DFT results

Mg2CdAg3 (space group P-3m1) | DFT (PBE) | basal-plane ρλ: 10.37 10⁻¹⁶ Ω m² | ρ × λ parallel to the c axis: 10.38 10⁻¹⁶ Ω m² | alloy formation enthalpy from the Pm-3m parent compounds MgAg and CdAg: -13.20 meV atom⁻¹
WSi2, (0001) film, about 9 Å thick, with Mo for the outermost W | DFT (PBEsol) | mean nearest-neighbour (NN) spacing: 2.484 angstrom | distance between the outermost atomic planes: 6.677 angstrom | nearest-neighbor distance between a substituted site and the rest of the film: 2.424 angstrom
HfTi₂Zr₃N₄ (space group #8) | LAK (remark: doubtful: it includes the strain energy of another functional's geometry) | formation enthalpy: -1.4 eV/atom
(11-20) delta-WN surface (space group #187), 10.0 Å film | PW91 | DOS at the Fermi level: 0.354 states/eV per atom
CoNiGeSi (space group Pmm2), (110) surface, 4.4 Å film | DFT (PBEsol) | γ_surf: 1.3 J m⁻²
Ge₂SiN₄ (space group #6), S_N center (site 4 of 8), 1 in 16 | MACE-MPA-0 (machine-learned potential) | ΔE_sub: 2.3 eV
Sn₃Si₄ (space group #160), Al_Si center (site 1 of 8), 4.17% Al | vdW-DF2 | electronic DOS in a window of about ±0.4 eV centered on the Fermi energy: 0.153 states/eV per atom
Ba₂SrCaSn₄O₁₂ (space group #139) | DFT-LDA | density: 6.692 g/cm3 | mean nearest-neighbour (NN) spacing: 2.181 angstrom | lattice parameter a: 5.726 angstrom | length of lattice vector c: 16.18 angstrom | average bond length from Sr to its 12 closest atoms: 2.837 angstrom | average bond length from Ca to its 12 closest atoms: 2.822 angstrom
(11-20) α-GeTe surface, 6.2 Å film | DFT (PBEsol) | E_vac − E_VBM: 4.8 eV
InAl₂P₂As (space group #156), Ge_P center (next to 4 Al), 1 in 8 | DFT (PBEsol) | lattice parameter a: 4.001 angstrom | length of lattice vector c: 9.974 angstrom | mean distance between the dopant and its 4 nearest neighbours: 2.441 angstrom | relative change in mean atomic volume: 0.981 %
RhPtCo₃Al₁₀ (space group #6), neutral Pt_Co center (next to 8 Al, 1 Co and 1 Rh), 30-atom cell | DFT (PBEsol) | electronic DOS in a window of about ±0.4 eV centered on the Fermi energy: 0.410 states/eV per atom
(010) SnS surface (space group #62), 8.0 Å film | DFT (PBEsol) | electron affinity (EA): 4.1 eV [expt.: SnS (Pnma): electron affinity = 3.65 eV (single crystal, 300 K, XPS and IPES)]
(11-20) Na₃Li₃Bi₂ surface (space group #187), 10.4 Å film | DFT (PBE) | calculated direct gap Eg,dir: 0.380 eV
Hf₄ZrTiN₆ (space group #12) | WC | electronic DOS in a window of about ±0.4 eV centered on the Fermi energy: 0.334 states/eV per atom | alloy formation enthalpy from the Immm parent compounds Hf₂ZrN₃ and Hf₂TiN₃: 3.958 meV atom⁻¹
LiF | DFT (PBE) | average volume per atom: 9 A^3/atom [expt.: volume = 8.17 Å³/atom (diffraction)]
C (space group R-3m), sheet, 4 layers | DFT-LDA | cleavage energy: 0.2 J m⁻²
Ga₄TeSe₂S (space group #156), In_Ga center (site 1 of 4), 1 in 16 | MACE-MPA-0 (machine-learned potential) (remark: doubtful: it includes the strain energy of another functional's geometry) | ΔE_sub: 0.4 eV
GeHfSn2Si2N8 (space group Pm) | PET-OMat-S (machine-learned potential) | shear modulus (VRH average): 49.70 GPa | Hill-averaged Young's modulus: 134.9 GPa | maximum phonon frequency at Γ (simulation cell): 951.7 cm^-1 | alloy formation enthalpy from the Pm parent compounds GeSn₃Si₂N₈ and GeHf₃Si₂N₈: -4.276 meV atom⁻¹ | νH: 0.357 | polycrystalline P-wave velocity: 6.341 km s⁻¹
BiSbTe₃ (space group #10) | PBE+D3(BJ) | formation enthalpy: -0.2 eV/atom
CaSnTe2 (space group P4/mmm) | DFT (PBE) | shear modulus (VRH average): 22.36 GPa | Hill-averaged Young's modulus: 56.31 GPa | νH: 0.259 | polycrystalline P-wave velocity: 3.632 km s⁻¹ | transverse wave speed cT in a polycrystalline solid: 2.071 km s⁻¹ | θD from elastic constants: 213.7 K
(010) MgZnO₂ surface (space group #65), 7.7 Å film | DFT (PBE) | work function φ: 5.2 eV
Cs₄As₃Cl₃ (space group #8) | DFT (PBEsol) | formation enthalpy: -1.1 eV/atom
fluorite-type PtIn₂, Sn_In center, 1 in 16 | LDA (VWN) | electronic DOS in a window of about ±0.4 eV centered on the Fermi energy: 0.429 states/eV per atom
beta-Ge3N4 (space group P63/m), C substituting for N (site 1 of 2), 1 in 16 | PBE+D3(BJ) | net spin magnetic moment per cell: 1 μB | maximum spin magnetic moment on a single atom: 0.246 μB
(001) thenardite-type Ag₂SO₄ surface, 15.3 Å film | HSE06@PBE | E_vac − E_VBM: 7.4 eV
GeSb₂STe₃ (space group #160), two-dimensional structure, 1 layer | r²SCAN+rVV10 (remark: doubtful) | E_vac − E_VBM: 5.4 eV
(001) GeSi₃ surface (space group #10), 13.5 Å film, hydrogen-capped | GLLB-SC | calculated direct gap Eg,dir: 1.188 eV
GeBi₂Sb₂Te₇ (space group #156), neutral V_Bi center (site 1 of 2), 48-atom cell | rVV10 (remark: doubtful) | net spin magnetic moment per cell: 1.036 μB
WMo₃SeTe₇ (space group #6), two-dimensional structure, 1 layer | PBE+D3(BJ) | cleavage energy: 0.6 J m⁻²
PbSnSSe (space group R3m) | PET-MAD-S 1.6 (machine-learned potential) | average volume per atom: 27 A^3/atom
NbMo (space group P2/m), (100) surface, 3.7 Å film | DFT (PBE) | work function φ: 3.8 eV
Si₃Ge₂C₃ (space group #35) | DFT (PBE) | average volume per atom: 14 A^3/atom